PBE predicts that PtNi₃In₄ [R3] has a V/N of 16.8 Å³/atom.

MACE-MPA-0 (machine-learned potential) predicts that C54-TiSi₂ (uniaxial strain ε = -1.5% along [001]) has a strain energy per atom of 3.375 meV/atom and a uniaxial stress (tension positive) of -5.184 GPa.

HSE06@PBE gives WSTe [R3m] a computed E_gap of 0.93 eV.

MACE-MPA-0 (machine-learned potential) predicts that rhombohedral BaBiO₃ [R-3] has a V/N of 17.2 Å³/atom. In the lab, BaBiO3 (R-3) shows a volume of 16.52 Å³/atom (diffraction).

PBE predicts that HfTiO₄ [Pmmn] (remark: doubtful) has a direction-averaged hole mass m_h (harmonic mean) of 1.210 m_e.

PBE predicts that Hf₄Mo₂BN [P-3m1] has an a-axis lattice constant of 3.194 Å, a cell length c of 14.53 Å, a crystallographic density D_x of 12.03 g/cm³, an average nearest-neighbor distance of 2.461 Å, a shortest center-to-vertex distance in the B coordination polyhedron of 2.357 Å and a distance from B to its farthest first-shell neighbor of 2.357 Å.

PBEsol predicts that ZnTe [P63mc] has a V/N of 27.8 Å³/atom. As measured, ZnTe (F-43m) has a volume of 28.22 Å³/atom (diffraction).

AM05 gives Mg₂TiO₄ [Fd-3m] (fixed Mg₂SiO₄ cell) an electron effective mass of 2.04 m_e.

HSE06 gives an ultrathin sheet of AgGaBr₄ an ionisation energy of 7.11 eV.

PBEsol gives CuAl₇ [C2/m] (under 6 GPa) a D(E) averaged from about 0.2 eV below to about 0.2 eV above E_F of 0.360 states/eV per atom.

PBEsol gives InCuO [Cmme] (remark: doubtful: it includes the strain energy of another functional's geometry) a formation energy per atom of -0.44 eV/atom.

r2SCAN predicts that tetragonal GeO₂ (ε_biax = +2.4% in the (001) plane, all other strains zero) has a lowest zone-center optical phonon frequency (negative if imaginary) of 181.5 1/cm.

PBE predicts that CuPt-ordered InGaSb₂ (under 1 GPa) has a computed E_gap of 0.00 eV. Measurements on Ga0.5In0.5Sb (alloy, F-43m) at ambient pressure find a band gap of 0.34 eV.

PET-OMAD-S (machine-learned potential) predicts that LaIrP [I4₁md] (under biaxial strain of -2.25% in the (110) plane) has a strain energy per atom of 9.078 meV/atom and an avg. in-plane stress (+ = tension) of -3.346 GPa.

non-SCC DFTB (tight binding) gives SiO2 [Fddd] (+3.6% uniaxial strain along [001], other dimensions held) a strain energy per atom of 10.29 meV/atom and a uniaxial stress (tension positive) of 6.947 GPa.

PBEsol predicts that AgCuSe [Cmcm] (at 10 GPa) has a computed E_gap of 0.00 eV.

PBEsol predicts that In₃GaP₃As [Amm2] has a V/N of 24.6 Å³/atom.

PBE gives CuZnSn₂O₆ [R3] a magnetic moment of 0.10 μB per atom.

PET-MAD-S 1.6 (machine-learned potential) gives RbLaZr₂O₆ [Amm2] (ε_biax = +2.4% in the (001) plane, all other strains zero) a strain energy per atom of 17.61 meV/atom and an avg. in-plane stress (+ = tension) of 7.765 GPa.

PET-OMAD-S (machine-learned potential) predicts that PtPdGeSi [Pm] (under biaxial strain of +2% in the (010) plane) has a V/N of 15.5 Å³/atom.

PET-MAD-S 1.6 (machine-learned potential) predicts that Hg₃Bi₂ [Pn-3m] has a K_0 of 37 GPa.

PBEsol gives InAlO₃ [Cm] a formation energy per atom of -2.25 eV/atom.

HSE06 gives ScInAlN₃ [P3m1] (uniaxial strain ε = -1.5% along [1-100]) a computed lowest direct band-gap energy E_dir of 3.482 eV.

PBEsol gives CdTiH₃F₃ [Pmmm] (under uniaxial strain of +2.4% in the [010] direction, other dimensions fixed) a computed E_gap of 0.00 eV.